Benchmark for alpha-ThC2 (C2/c)

Formation energy
- calculated, r²SCANh: -0.396 eV/atom
- calculated, DFT-PBEsol: -0.25 eV/atom
- calculated, HSE06+D3: -0.306 eV/atom
- calculated, DFT (LDA): -0.243 eV/atom
- calculated, vdW-DF2: -0.415 eV/atom
- calculated, DFT-PBE: -0.256 eV/atom
- calculated, DFT-r2SCAN: -0.393 eV/atom
- calculated, revTPSS: -0.36 eV/atom
- calculated, vdW-DF3-opt2: -0.332 eV/atom
- calculated, r²SCAN+rVV10: -0.404 eV/atom
- calculated, optB88-vdW: -0.377 eV/atom
- calculated, r²SCAN-L: -0.413 eV/atom
- calculated, vdW-DF-cx: -0.324 eV/atom
- calculated, DFT-HSE06: -0.303 eV/atom
- experiment: -117.2 kJ/mol, or -0.4049 eV/atom (formation enthalpy, monoclinic, 298 K)

Resistivity at 300 K
- calculated, DFT-r2SCAN: 10.95 μΩ cm
- experiment: 30 μΩ cm (α)

Cohesive energy
- calculated, DFT-r2SCAN: 7.45 eV/atom
- calculated, r²SCAN+rVV10: 7.66 eV/atom
- experiment: 7.35 eV per atom (monoclinic, atomization energy from thermochemical data at 298 K)

Volume
- calculated, OFR2: 15.31 Å³/atom
- calculated, RPBE: 15.92 Å³/atom
- calculated, DFT-HSE06: 15.44 Å³/atom
- calculated, PET-OMat (a learned potential that was trained on PBE), at its own relaxed structure and not DFT's: 15.65 Å³/atom
- calculated, PBE0: 15.47 Å³/atom
- calculated, DFT (LDA): 14.84 Å³/atom
- calculated, HSEsol: 15.15 Å³/atom
- calculated, DFT-PBEsol: 15.09 Å³/atom
- calculated, vdW-DF-cx: 15.22 Å³/atom
- calculated, r²SCAN0: 15.57 Å³/atom
- calculated, DFT-PBE: 15.62 Å³/atom
- calculated, rev-vdW-DF2: 15.42 Å³/atom
- calculated, BLYP: 16.48 Å³/atom
- calculated, DFT-r2SCAN: 15.67 Å³/atom
- experiment: 14.69 Å³/atom (diffraction)

Density
- calculated, r²SCAN+rVV10: 9.14 g/cm³
- calculated, vdW-DF3-opt2: 9.23 g/cm³
- calculated, DFT-r2SCAN: 9.05 g/cm³
- experiment: 8.96 g/cm³ (monoclinic)

Band gap
- calculated, vdW-DF3-opt2: 0.00 eV
- calculated, DFT-r2SCAN: 0.00 eV
- calculated, r²SCAN+rVV10: 0.00 eV
- experiment: 0 eV (metallic, no gap)